formula; space group; case; expt.; theory; remark; result
CaB2ZrS3O3; P1, no. 1; -; -; HSE06; -; electron effective mass 1.59 electron masses
RhPdO2; R-3m; -2% uniaxial strain along [11-20]; -; OFR2; -; volume 12 Å³ per atom
CuBS2; I-42d; -; optical gap = 3.61 eV (at an unstated temperature, by diffuse reflectance, on a powder); DD-RSH-CAM; -; calculated band gap 3.0 eV
B4 zinc oxide; -; -; volume = 11.80 Å³/atom (diffraction); PBEsol; -; volume 12 Å³ per atom
CoC2N2S2; C2/m, no. 12; at 1 GPa; CoC2N2S2 (C2/m) at ambient pressure: volume = 16.55 Å³/atom (2 K, diffraction); r²SCAN+rVV10; -; volume 16 Å³ per atom
Sn2Rh; Fm-3m, no. 225; -1% equibiaxial strain in (001); unstrained Sn2Rh (I4/mcm): volume = 19.37 Å³/atom (diffraction); HSE06; -; volume 21 Å³ per atom
PtTaSi; P63mc, no. 186; -; -; r2SCAN; -; "density of states within about 0.2 eV of the Fermi level 0.584 states/eV per atom; Drude plasma energy (mean over directions) 3.579 eV; Drude plasma energy (in the basal plane) 3.633 eV; Drude plasma energy (along c) 3.470 eV; resistivity times mean free path, ρλ (mean over directions) 13.83 10⁻¹⁶ Ω m²; resistivity times mean free path, ρλ (in the basal plane) 13.24 10⁻¹⁶ Ω m²"
PdAuIn; Imma; on the lattice of NiAuIn; -; HSE06; -; density of states within about 0.2 eV of the Fermi level 0.259 states/eV per atom
AuInS2; R-3m; +2% uniaxial strain along [0001]; -; r2SCAN; -; "lattice constant a 3.850 Å; lattice constant c 22.34 Å; density 6.529 g/cm³; mean distance to the nearest neighbour 2.390 Å; shortest distance from In to its first shell of neighbours 2.636 Å; longest distance from In to its first shell of neighbours 2.636 Å"
MgMoO4 (magnesium molybdate); C2/c, no. 15; -; MgMoO4 (C2/m): volume = 13.23 Å³/atom (293 K, diffraction); MACE-MPA-0 (machine-learned potential); -; volume 12 Å³ per atom
ZnCd3STe3; R3m, no. 160; -3% equibiaxial strain in (11-20); -; Stillinger-Weber (force field); without LO-TO splitting; highest zone-center phonon 353 cm⁻¹
RbKO2; C2/c; +2.25% uniaxial strain along [001]; -; r2SCAN; -; volume 21 Å³ per atom